Computed values

orthorhombic intermetallic ScAgZnSn (Pmmm)
functional: PET-OMat-S (machine-learned potential)
volume: 19.6 Å³/atom

cubic intermetallic Mg2NiAg (Fm-3m)
functional: DFT (r2SCAN)
volume: 15.8 Å³/atom

D019 WIr3 (P63/mmc)
functional: DFT (r2SCAN)
volume: 14.4 Å³/atom
experiment: volume 14.35 Å³/atom (diffraction)

Mg2PtAg (Fm-3m)
functional: PET-MAD-S 1.6 (machine-learned potential)
volume: 16.6 Å³/atom

monoclinic Sr2SeBr2 (C2/m)
functional: optB88-vdW
volume: 34.0 Å³/atom

rhombohedral VPbO2 (vanadium lead oxide) (R-3m), under uniaxial strain of -2% in the [11-20] direction
functional: BEEF-vdW
volume: 15.1 Å³/atom

trigonal intermetallic Ag3ZnAl6 (P-3m1)
functional: DFT (r2SCAN)
volume: 16.2 Å³/atom

tetragonal Rb2TiCl4Br2 (I4/mmm)
functional: DFT (PBEsol)
volume: 28.6 Å³/atom